Calculated properties

Y$_4$Hf$_3$ (I4/mmm, #139)
functional: DFT (LDA)
DOS within ~0.2 eV of E$_F$: 1.449 states/eV per atom

CaZnIn (C2/m, #12)
functional: DFT (PBEsol)
DOS within ~0.2 eV of E$_F$: 0.403 states/eV per atom

TiMoTaC$_3$ (P3m1, #156), uniaxial strain ε = -3% along [0001]
functional: HSEsol
DOS within ~0.2 eV of E$_F$: 0.261 states/eV per atom

Ir$_3$CuN (Pm$\bar{3}$m, #221)
functional: vdW-DF-C09
DOS within ~0.2 eV of E$_F$: 0.694 states/eV per atom
Hill shear modulus: 90.91 GPa
Hill-averaged Young's modulus: 246.3 GPa
C11: 454.7 GPa
C12: 196.8 GPa
C44: 71.71 GPa

ordered Ba$_{0.5}$Ca$_{0.5}$Zn (R3m, #160)
functional: OFR2
DOS within ~0.2 eV of E$_F$: 0.918 states/eV per atom
mean Fermi speed: 3.123 10⁵ m/s

Nb2PtCo3 (R-3m), +1% uniaxial strain along [1-100]
functional: MS1
DOS within ~0.2 eV of E$_F$: 1.190 states/eV per atom

MnGa$_4$ (Im$\bar{3}$m, #229)
functional: hybrid DFT (HSE06)
remark: not the ground state
DOS within ~0.2 eV of E$_F$: 0.289 states/eV per atom
spin polarisation of the electronic states near the Fermi level: 41.43 %
maximum site-projected spin moment: 1.827 μB
measured: ordered moment 0.8 μB (cubic PtHg4 type, for Mn, 1.5 K, neutron powder diffraction)

W$_2$CoCuAl$_4$ (R$\bar{3}$m, #166)
functional: WC
DOS within ~0.2 eV of E$_F$: 0.699 states/eV per atom

Ru8Si (I4/mmm)
functional: hybrid DFT (HSE06)
DOS within ~0.2 eV of E$_F$: 0.615 states/eV per atom

YHg$_2$Al$_2$ (I4/mmm, #139), using the YAu$_2$Al$_2$ cell parameters
functional: GAM
remark: doubtful: it relaxed to a cell whose proportions differ from the given one's by over 8%
DOS within ~0.2 eV of E$_F$: 0.406 states/eV per atom

Lu$_2$NiAl$_4$Si$_2$ (I4/mmm, #139)
functional: PBEsol+SOC
DOS within ~0.2 eV of E$_F$: 0.319 states/eV per atom

AgCu$_5$Sn$_2$ (Pmm2, #25)
functional: DFT (PBEsol)
DOS within ~0.2 eV of E$_F$: 0.253 states/eV per atom